Computed values

Crystal	Space group	Case	Theory	Remark	Result	measured
orthorhombic AlInPSb	P2221, #17	-	DFT-PBEsol	-	density 4.541 g/cm³; mean distance to the nearest neighbour 2.520 Å; lattice constant a 5.990 Å; lattice constant b 6.009 Å; lattice constant c 5.986 Å; mean distance from the P site to its 4 nearest neighbours 2.508 Å	-
tetragonal PbTiO3	P4mm	+2% uniaxial strain along [100]	DFT-PBEsol	without LO-TO splitting	top optical phonon 646 cm-1	unstrained PbTiO3 (tetragonal perovskite, P4mm): highest zone-centre phonon = 626.8 cm⁻¹ (ceramic, 300 K, unpolarised Raman)
cubic YK2O6Cl	Fm-3m, #225	-	DFT-PBEsol	-	lowest optical phonon at the zone centre (negative if imaginary) 164.0 cm⁻¹; birefringence (extraordinary less ordinary index) 0.000	-
lonsdaleite Si	-	(0001)-plane biaxial strain: +1.5%	DFT (LDA)	-	energy relative to the unstrained cell 6.220 meV/atom; mean in-plane stress, positive in tension 3.319 GPa	-